First-principles data

Task: estimate the r2SCAN result for BaGaAs (P3m1).
Answer: density 5.449 g/cm³, mean distance to the nearest neighbour 2.882 Å, lattice constant a 4.348 Å, lattice constant c 5.250 Å and mean distance from the As site to its 3 nearest neighbours 2.683 Å

Q: What does r2SCAN give for Rb<sub>2</sub>ThAu<sub>2</sub>S<sub>4</sub> (#12)?
A: The density is 6.353 g/cm³, the mean distance to the nearest neighbour is 2.725 Å, the lattice constant a is 15.50 Å, the lattice constant b is 4.206 Å, the lattice constant c is 7.898 Å and the β of the conventional cell is 110.1 °.

Q: What does r2SCAN give for V (Im-3m)?
A: The density is 6.371 g/cm³, the mean distance to the nearest neighbour is 2.584 Å, the lattice constant a is 2.983 Å and the mean distance from V to its 8 nearest neighbours is 2.584 Å.
Experimentally, it has a density of 6.09 g/cm³ (298 K, X-ray density) and a = 3.028 Å (diffraction).

Task: estimate the r2SCAN result for AlTlBi<sub>2</sub> (#122).
Answer: density 7.402 g/cm³, mean distance to the nearest neighbour 2.820 Å, lattice constant a 6.640 Å, lattice constant c 13.21 Å and mean distance from the Al site to its 4 nearest neighbours 2.766 Å

Task: estimate the r2SCAN result for HfPtGa<sub>2</sub> (#63).
Answer: density 12.86 g/cm³, mean distance to the nearest neighbour 2.587 Å, lattice constant a 4.212 Å, lattice constant b 9.797 Å, lattice constant c 6.419 Å and mean distance from Hf to its 17 nearest neighbours 3.138 Å

Task: estimate the r2SCAN result for Zr<sub>2</sub>AgAs<sub>4</sub> (#115).
Answer: density 7.027 g/cm³, mean distance to the nearest neighbour 2.693 Å, lattice constant a 3.740 Å, lattice constant c 9.966 Å and mean distance from the Ag site to its 4 nearest neighbours 2.641 Å

Q: What does PBEsol give for Zr2AgZn (Pmm2)?
A: The density is 7.981 g/cm³, the mean distance to the nearest neighbour is 2.888 Å, the lattice constant a is 2.959 Å, the lattice constant b is 4.875 Å, the lattice constant c is 5.131 Å and the mean distance from the Zn site to its 12 nearest neighbours is 2.961 Å.

Task: estimate the r2SCAN result for Ti<sub>6</sub>Nb<sub>3</sub>Ni<sub>2</sub>Pd (#65).
Answer: density 6.960 g/cm³, mean distance to the nearest neighbour 2.684 Å, lattice constant a 4.434 Å, lattice constant b 13.31 Å, lattice constant c 6.386 Å and mean distance from Pd to its 8 nearest neighbours 2.711 Å

Q: What does r2SCAN give for Ag<sub>3</sub>Pt<sub>5</sub> (#38)?
A: The density is 16.90 g/cm³, the mean distance to the nearest neighbour is 2.737 Å, the lattice constant a is 4.691 Å, the lattice constant b is 5.546 Å, the lattice constant c is 9.814 Å and the mean distance from the Pt site to its 12 nearest neighbours is 2.826 Å.

Q: What does r2SCAN give for MoGe (P213)?
A: The density is 9.117 g/cm³, the mean distance to the nearest neighbour is 2.488 Å, the lattice constant a is 4.971 Å and the mean distance from the Mo site to its 13 nearest neighbours is 2.844 Å.

Task: estimate the PBEsol result for Cs2Ga2Br3Cl3 (P1).
Answer: density 3.420 g/cm³, mean distance to the nearest neighbour 2.546 Å, lattice constant a 6.386 Å, lattice constant b 7.265 Å, lattice constant c 8.476 Å and mean distance from Br to its nearest neighbour 2.391 Å

Task: estimate the HSE06 result for TlZnInCl<sub>6</sub> (#149).
Answer: density 3.717 g/cm³, mean distance to the nearest neighbour 2.575 Å, lattice constant a 6.519 Å, lattice constant c 7.250 Å and mean distance from the Zn site to its 6 nearest neighbours 2.482 Å

Q: What does r2SCAN give for AgCuCdPbSe<sub>4</sub> (#82)?
A: The density is 6.193 g/cm³, the mean distance to the nearest neighbour is 2.501 Å, the lattice constant a is 6.067 Å, the lattice constant c is 11.76 Å and the mean distance from the Pb site to its 4 nearest neighbours is 2.716 Å.

Q: What does PBEsol give for SnSi<sub>5</sub>C<sub>6</sub> (#1)?
A: The density is 3.960 g/cm³, the mean distance to the nearest neighbour is 1.771 Å, the lattice constant a is 5.501 Å, the lattice constant b is 5.543 Å, the lattice constant c is 5.601 Å and the mean distance from Si to its 2 nearest neighbours is 1.921 Å.

Q: What does r2SCAN+D3(BJ) give for Y<sub>2</sub>O<sub>2</sub>IBr (#12)?
A: The density is 5.166 g/cm³, the mean distance to the nearest neighbour is 2.512 Å, the lattice constant a is 20.80 Å, the lattice constant b is 3.869 Å, the lattice constant c is 6.661 Å and the β of the conventional cell is 91.83 °.

Task: estimate the HSE06 result for SrTiIrGa (#216).
Answer: density 9.239 g/cm³, mean distance to the nearest neighbour 2.852 Å, lattice constant a 6.586 Å and mean distance from the Sr site to its 8 nearest neighbours 2.852 Å

Task: estimate the r2SCAN result for CoCuAl<sub>2</sub> (#123).
Answer: density 6.092 g/cm³, mean distance to the nearest neighbour 2.500 Å, lattice constant a 4.104 Å, lattice constant c 2.856 Å and mean distance from the Co site to its 12 nearest neighbours 2.626 Å

Q: What does r2SCAN give for La<sub>2</sub>Pt (#140)?
A: The density is 8.834 g/cm³, the mean distance to the nearest neighbour is 3.131 Å, the lattice constant a is 7.175 Å, the lattice constant c is 6.907 Å and the mean distance from the Pt site to its 10 nearest neighbours is 3.196 Å.

Task: estimate the r2SCAN result for Sr<sub>3</sub>BAsO<sub>3</sub> (#194).
Answer: density 4.193 g/cm³, mean distance to the nearest neighbour 2.059 Å, lattice constant a 5.282 Å, lattice constant c 13.00 Å and mean distance from the Sr site to its first shell of neighbours 2.588 Å

Q: What does r2SCAN give for Cs2ThCl5I (I4mm)?
A: The density is 3.837 g/cm³, the mean distance to the nearest neighbour is 2.989 Å, the lattice constant a is 7.892 Å, the lattice constant c is 11.15 Å and the mean distance from Cl to its nearest neighbour is 2.679 Å.

Q: What does r2SCAN give for Ta<sub>3</sub>Fe<sub>3</sub>Ni<sub>3</sub>AlGa<sub>2</sub> (#44)?
A: The density is 11.10 g/cm³, the mean distance to the nearest neighbour is 2.565 Å, the lattice constant a is 4.202 Å, the lattice constant b is 12.61 Å, the lattice constant c is 5.946 Å and the mean distance from Al to its 8 nearest neighbours is 2.561 Å.

Task: estimate the rVV10 result for Pt<sub>2</sub>S<sub>2</sub>ClF<sub>3</sub> (#1).
Answer: density 6.056 g/cm³, mean distance to the nearest neighbour 1.958 Å, lattice constant a 3.902 Å, lattice constant b 6.153 Å, lattice constant c 6.575 Å and mean distance from the S site to its first shell of neighbours 1.701 Å

Q: What does HSE06 give for PbLaS<sub>2</sub>F (#129)?
A: The density is 5.863 g/cm³, the mean distance to the nearest neighbour is 2.650 Å, the lattice constant a is 4.105 Å, the lattice constant c is 14.43 Å and the mean distance from the Pb site to its 4 nearest neighbours is 2.542 Å.

Q: What does r2SCAN give for Zn<sub>6</sub>SSe<sub>5</sub> (#156)?
A: The density is 5.103 g/cm³, the mean distance to the nearest neighbour is 2.421 Å, the lattice constant a is 3.968 Å, the lattice constant c is 19.55 Å and the mean distance from the Zn site to its 4 nearest neighbours is 2.435 Å.

Q: What does r2SCAN give for Ga5Al2NAs6 (R3m)?
A: The density is 4.857 g/cm³, the mean distance to the nearest neighbour is 2.344 Å, the lattice constant a is 3.915 Å, the lattice constant c is 66.92 Å and the mean distance from the N site to its 4 nearest neighbours is 2.220 Å.

Task: estimate the r2SCAN result for SrZn2Ag3 (P6/mmm).
Answer: density 7.395 g/cm³, mean distance to the nearest neighbour 2.802 Å, lattice constant a 5.742 Å, lattice constant c 4.262 Å and mean distance from the Zn site to its 6 nearest neighbours 2.700 Å

Task: estimate the r2SCAN result for Mg<sub>2</sub>La<sub>4</sub>TlGaN<sub>2</sub> (#139).
Answer: density 6.432 g/cm³, mean distance to the nearest neighbour 2.590 Å, lattice constant a 7.285 Å, lattice constant c 8.818 Å, mean distance from Tl to its 12 nearest neighbours 3.474 Å and mean distance from Ga to its 12 nearest neighbours 3.474 Å

Q: What does PBEsol give for ZrIrAgAl (F-43m)?
A: The density is 10.50 g/cm³, the mean distance to the nearest neighbour is 2.780 Å, the lattice constant a is 6.419 Å and the mean distance from the Ag site to its 8 nearest neighbours is 2.780 Å.

Task: estimate the r2SCAN result for Zr<sub>2</sub>InMg (#123).
Answer: density 6.004 g/cm³, mean distance to the nearest neighbour 3.122 Å, lattice constant a 3.135 Å, lattice constant c 9.049 Å and mean distance from the Mg site to its 12 nearest neighbours 3.190 Å

Task: estimate the r2SCAN result for VW<sub>3</sub> (#71).
Answer: density 16.43 g/cm³, mean distance to the nearest neighbour 2.697 Å, lattice constant a 3.127 Å, lattice constant b 4.420 Å, lattice constant c 8.810 Å and mean distance from the V site to its 8 nearest neighbours 2.700 Å

Q: What does PBEsol give for CsVI<sub>6</sub> (#12)?
A: The density is 4.828 g/cm³, the mean distance to the nearest neighbour is 2.827 Å, the lattice constant a is 11.67 Å, the lattice constant b is 7.125 Å, the lattice constant c is 9.671 Å and the β of the conventional cell is 126.0 °.

Task: estimate the r2SCAN result for Sc2RhZn (P4/mmm).
Answer: density 6.115 g/cm³, mean distance to the nearest neighbour 2.814 Å, lattice constant a 3.220 Å, lattice constant c 6.764 Å and mean distance from the Zn site to its 14 nearest neighbours 3.050 Å